Simulation summary

| formula | space group | functional | V/N [Å3/atom] | experiment |
|---|---|---|---|---|
| SrZrAg₂Ga₂ | #44 | GGA-PBE | 22 | - |
| silicon carbide | #156 | non-SCC DFTB (tight binding) | 11 | SiC (R3m): volume = 10.35 Å³/atom (diffraction) |